Calculations on As1 Ge2 Si1 (R-3m) (temperature: 300) with Boltzmann equation in r2SCAN+D4 yield a mean lattice thermal conductivity at 300 K by the Boltzmann equation in r2SCAN of 34.17 W/(m K), a lattice thermal conductivity in r2SCAN with dispersion forces at 300 K in the worst direction of 4.42 W/(m K), a ratio of the best direction's lattice thermal conductivity to the worst's at 300 K by the Boltzmann equation in r2SCAN of 11.10, a mean width of the phonons, as a share of their frequency, in r2SCAN with dispersion forces at 300 K of 0.3 % and a share of the lattice thermal conductivity that is tunnelling between modes at 300 K by the Boltzmann equation in r2SCAN of 0.41 %.

With Boltzmann equation in r2SCAN, we obtain for BeAl2SiN4 (I-4) (temperature: 300, grain: 20) a mean lattice thermal conductivity at 300 K by the Boltzmann equation in r2SCAN of 131.27 W/(m K), a lattice thermal conductivity in its worst direction at 300 K by the Boltzmann equation in r2SCAN of 123.32 W/(m K), a ratio of the best direction's lattice thermal conductivity to the worst's at 300 K by the Boltzmann equation in r2SCAN of 1.10, a mean width of the phonons, as a share of their frequency, at 300 K by the Boltzmann equation in r2SCAN of 0.20 %, a share of the lattice thermal conductivity that is tunnelling between modes at 300 K by the Boltzmann equation in r2SCAN of 0.00 % and a mean lattice thermal conductivity in r2SCAN at 300 K in grains of 20 nm of 20.4 W/(m K).

Calculations on cristobalite-type BAsO4 (I-4) (temperature: 300) with Boltzmann equation in r2SCAN yield a mean lattice thermal conductivity at 300 K by the Boltzmann equation in r2SCAN of 41.29 W/(m K), a lattice thermal conductivity in r2SCAN at 300 K in the worst direction of 36.4 W/(m K), a ratio of the best direction's lattice thermal conductivity to the worst's at 300 K by the Boltzmann equation in r2SCAN of 1.20, a mean width of the phonons, as a share of their frequency, at 300 K by the Boltzmann equation in r2SCAN of 0.69 % and a share of the lattice thermal conductivity that is tunnelling between modes at 300 K by the Boltzmann equation in r2SCAN of 0.24 %.

With Boltzmann equation in r2SCAN, we obtain for Be2 Po3 Zn1 (Fdd2) (temperature: 300) a mean lattice thermal conductivity at 300 K by the Boltzmann equation in r2SCAN of 11.07 W/(m K), a lattice thermal conductivity in its worst direction at 300 K by the Boltzmann equation in r2SCAN of 9.52 W/(m K), a ratio of the best direction's lattice thermal conductivity to the worst's at 300 K by the Boltzmann equation in r2SCAN of 1.29, a mean width of the phonons, as a share of their frequency, at 300 K by the Boltzmann equation in r2SCAN of 0.76 % and a share of the lattice thermal conductivity that is tunnelling between modes at 300 K by the Boltzmann equation in r2SCAN of 2.12 %.

With Boltzmann equation in r2SCAN+rVV10, we obtain for WMoS4 (Pmmn) (temperature: 300) (remark: relaxed again to a volume 8% larger than its try's) a mean lattice thermal conductivity at 300 K by the Boltzmann equation in r2SCAN of 58.64 W/(m K), a lattice thermal conductivity in r2SCAN with dispersion forces at 300 K in the worst direction of 2.96 W/(m K), a ratio of the best direction's lattice thermal conductivity to the worst's at 300 K by the Boltzmann equation in r2SCAN of 33.66, a mean width of the phonons, as a share of their frequency, in r2SCAN with dispersion forces at 300 K of 0.2 % and a share of the lattice thermal conductivity that is tunnelling between modes at 300 K by the Boltzmann equation in r2SCAN of 0.08 %.

Calculations on As10 P2 Ru4 Th1 (C2/m) (temperature: 300) with Boltzmann equation in r2SCAN yield a mean lattice thermal conductivity at 300 K by the Boltzmann equation in r2SCAN of 5.27 W/(m K), a lattice thermal conductivity in its worst direction at 300 K by the Boltzmann equation in r2SCAN of 5.06 W/(m K), a ratio of the best direction's lattice thermal conductivity to the worst's at 300 K by the Boltzmann equation in r2SCAN of 1.08, a mean width of the phonons, as a share of their frequency, at 300 K by the Boltzmann equation in r2SCAN of 0.65 % and a share of the lattice thermal conductivity that is tunnelling between modes at 300 K by the Boltzmann equation in r2SCAN of 3.64 %.

With Boltzmann equation in r2SCAN, we obtain for MgBe2S3 (I-4m2) (temperature: 300, grain: 20) a mean lattice thermal conductivity at 300 K by the Boltzmann equation in r2SCAN of 34.06 W/(m K), a lattice thermal conductivity in its worst direction at 300 K by the Boltzmann equation in r2SCAN of 22.01 W/(m K), a ratio of the best direction's lattice thermal conductivity to the worst's at 300 K by the Boltzmann equation in r2SCAN of 1.82, a mean width of the phonons, as a share of their frequency, at 300 K by the Boltzmann equation in r2SCAN of 0.62 %, a share of the lattice thermal conductivity that is tunnelling between modes at 300 K by the Boltzmann equation in r2SCAN of 0.35 % and a mean lattice thermal conductivity in r2SCAN at 300 K in grains of 20 nm of 8.8 W/(m K).

With Boltzmann equation in r2SCAN, we obtain for Ge1 O4 Pt1 (P2/m) (temperature: 300) a mean lattice thermal conductivity at 300 K by the Boltzmann equation in r2SCAN of 32.25 W/(m K), a lattice thermal conductivity in its worst direction at 300 K by the Boltzmann equation in r2SCAN of 23.86 W/(m K), a ratio of the best direction's lattice thermal conductivity to the worst's at 300 K by the Boltzmann equation in r2SCAN of 1.97, a mean width of the phonons, as a share of their frequency, at 300 K by the Boltzmann equation in r2SCAN of 1.00 % and a share of the lattice thermal conductivity that is tunnelling between modes at 300 K by the Boltzmann equation in r2SCAN of 1.00 %.

Calculations on Au2 Cu1 Nb1 Se3 Te1 (Cm) (temperature: 300) with Boltzmann equation in r2SCAN yield a mean lattice thermal conductivity at 300 K by the Boltzmann equation in r2SCAN of 1.43 W/(m K), a lattice thermal conductivity in its worst direction at 300 K by the Boltzmann equation in r2SCAN of 1.39 W/(m K), a ratio of the best direction's lattice thermal conductivity to the worst's at 300 K by the Boltzmann equation in r2SCAN of 1.06, a mean width of the phonons, as a share of their frequency, at 300 K by the Boltzmann equation in r2SCAN of 4.79 % and a share of the lattice thermal conductivity that is tunnelling between modes at 300 K by the Boltzmann equation in r2SCAN of 4.09 %.

Calculations on As9 Si13 (P2/m) (temperature: 300) with Boltzmann equation in r2SCAN yield a mean lattice thermal conductivity at 300 K by the Boltzmann equation in r2SCAN of 23.24 W/(m K), a lattice thermal conductivity in r2SCAN at 300 K in the worst direction of 1.87 W/(m K), a ratio of the lattice thermal conductivity in r2SCAN at 300 K in the best direction to that in the worst of 25.5, a mean width of the phonons, as a share of their frequency, in r2SCAN at 300 K of 0.3 % and a share of the lattice thermal conductivity that is tunnelling between modes at 300 K by the Boltzmann equation in r2SCAN of 1.00 %.

Calculations on Cu1 Se3 Tl1 Zr1 (Cmcm) (temperature: 300) with Boltzmann equation in r2SCAN+rVV10 yield a mean lattice thermal conductivity at 300 K by the Boltzmann equation in r2SCAN of 1.32 W/(m K), a lattice thermal conductivity in its worst direction at 300 K by the Boltzmann equation in r2SCAN of 0.56 W/(m K), a ratio of the best direction's lattice thermal conductivity to the worst's at 300 K by the Boltzmann equation in r2SCAN of 3.56, a mean width of the phonons, as a share of their frequency, at 300 K by the Boltzmann equation in r2SCAN of 3.91 % and a share of the lattice thermal conductivity that is tunnelling between modes at 300 K by the Boltzmann equation in r2SCAN of 14.19 %. Experiment gives it a thermal conductivity of 0.88 W/(m K) (295 K).

With Boltzmann equation in r2SCAN, we obtain for Cu2 Li1 S4 V1 (P-42m) (temperature: 300) a mean lattice thermal conductivity at 300 K by the Boltzmann equation in r2SCAN of 7.99 W/(m K), a lattice thermal conductivity in r2SCAN at 300 K in the worst direction of 3.88 W/(m K), a ratio of the lattice thermal conductivity in r2SCAN at 300 K in the best direction to that in the worst of 2.6, a mean width of the phonons, as a share of their frequency, in r2SCAN at 300 K of 2.0 % and a share of the lattice thermal conductivity that is tunnelling between modes at 300 K by the Boltzmann equation in r2SCAN of 1.19 %.

With Boltzmann equation in r2SCAN+rVV10, we obtain for HgZn3Se4 (P-43m) (temperature: 300, grain: 50) a mean lattice thermal conductivity at 300 K by the Boltzmann equation in r2SCAN of 2.88 W/(m K), a lattice thermal conductivity in its worst direction at 300 K by the Boltzmann equation in r2SCAN of 2.88 W/(m K), a ratio of the best direction's lattice thermal conductivity to the worst's at 300 K by the Boltzmann equation in r2SCAN of 1.00, a mean width of the phonons, as a share of their frequency, at 300 K by the Boltzmann equation in r2SCAN of 2.35 %, a share of the lattice thermal conductivity that is tunnelling between modes at 300 K by the Boltzmann equation in r2SCAN of 5.09 % and a mean lattice thermal conductivity in r2SCAN with dispersion forces at 300 K in grains of 50 nm of 1.9 W/(m K).

With Boltzmann equation in r2SCAN, we obtain for ZnGeN2 (Pmc21) (temperature: 300) a mean lattice thermal conductivity at 300 K by the Boltzmann equation in r2SCAN of 72.33 W/(m K), a lattice thermal conductivity in r2SCAN at 300 K in the worst direction of 59.7 W/(m K), a ratio of the best direction's lattice thermal conductivity to the worst's at 300 K by the Boltzmann equation in r2SCAN of 1.41, a mean width of the phonons, as a share of their frequency, at 300 K by the Boltzmann equation in r2SCAN of 0.59 % and a share of the lattice thermal conductivity that is tunnelling between modes at 300 K by the Boltzmann equation in r2SCAN of 0.20 %.

Calculations on VW6O12 (R3) (temperature: 300, grain: 50) with Boltzmann equation in r2SCAN (remark: without scattering by spins) yield a mean lattice thermal conductivity at 300 K by the Boltzmann equation in r2SCAN of 14.20 W/(m K), a lattice thermal conductivity in its worst direction at 300 K by the Boltzmann equation in r2SCAN of 11.14 W/(m K) and a mean lattice thermal conductivity in r2SCAN at 300 K in grains of 50 nm of 3.6 W/(m K).

Calculations on K2HgGeTe4 (I-42m) (temperature: 300) with Boltzmann equation in r2SCAN yield a mean lattice thermal conductivity at 300 K by the Boltzmann equation in r2SCAN of 0.59 W/(m K), a lattice thermal conductivity in its worst direction at 300 K by the Boltzmann equation in r2SCAN of 0.41 W/(m K), a ratio of the best direction's lattice thermal conductivity to the worst's at 300 K by the Boltzmann equation in r2SCAN of 2.34, a mean width of the phonons, as a share of their frequency, in r2SCAN at 300 K of 6.0 % and a share of the lattice thermal conductivity that is tunnelling between modes in r2SCAN at 300 K of 16 %.